Crystal & Symmetry & Method & Remark & V/N [Å3/atom] & lab value \\
\hline
Y7Ni2Se2 & Imm2, orthorhombic & r²SCAN & - & 24.7 & - \\
Ru3RhPt2 & P3m1, trigonal & PET-MAD-S 1.6 (machine-learned potential) & - & 14.2 & - \\
PdAu4 & I4/m, tetragonal & r²SCAN & - & 17.0 & - \\
BaMgAuZn & R3m, rhombohedral & PET-OMat-S (machine-learned potential) & - & 28.0 & - \\
plutonium & Fddd, orthorhombic & PBEsol+SOC & doubtful: it relaxed to a cell whose proportions differ from the given one's by over 8% & 16.9 & Pu (P21/m): volume = 20.03 Å³/atom (diffraction) \\
ScZrRuIr & Imm2, orthorhombic & MS-B86bl & - & 17.0 & - \\
Ca2Mn2CuNiAs4 & I212121, orthorhombic & r²SCAN & - & 18.4 & - \\
Y4InSeS2 & I-4m2 & r²SCAN+D3(BJ) & - & 23.8 & - \\
CsAlTe2 & I4/mcm, tetragonal & PET-OMAD-S (machine-learned potential) & - & 35.6 & - \\
TlSe-type TlInTe2 & I4/mcm & PET-OMat-S (machine-learned potential) & - & 34.9 & volume = 32.38 Å³/atom (diffraction) \\
Zr2TaVGe2 & Immm & GGA-PBEsol & - & 17.3 & - \\
WCoGe & Pnma, orthorhombic & r²SCAN & - & 13.2 & - \\
Ti6C3O2 & C2/m & r²SCAN & - & 10.8 & - \\
Y4IrSe3 & Cmmm, orthorhombic & GGA-PBEsol & - & 23.5 & - \\
MgTaGe & P4/nmm & PET-OMat-S (machine-learned potential) & - & 18.9 & - \\
uranium trisilicide & Pm-3m, cubic & PET-MAD-S 1.6 (machine-learned potential) & - & 16.1 & volume = 16.44 Å³/atom (diffraction) \\
Hf4TaMo3Ge4 & Pm, monoclinic & GGA-PBEsol & - & 17.0 & - \\
ordered ZnS0.25Te0.5Se0.25 & Pm, monoclinic & GGA-PBEsol & - & 24.3 & - \\
potassium hydrogen sulfide & R3m, rhombohedral & r²SCAN & - & 23.1 & - \\
SrGe2Sb2 & C2/m, monoclinic & vdW-DF-cx & - & 28.5 & - \\
SnSe & I4/mmm & GGA-PBEsol & - & 27.8 & SnSe (Fm-3m): volume = 27.27 Å³/atom (diffraction) \\
ordered Ga0.6Al0.4P0.8Sb0.2 & C2, monoclinic & r²SCAN & - & 21.9 & - \\
Ti2Pt3 & Cmcm, orthorhombic & r²SCAN & - & 15.6 & - \\
InAsS3 & Immm, orthorhombic & r²SCAN & - & 26.1 & - \\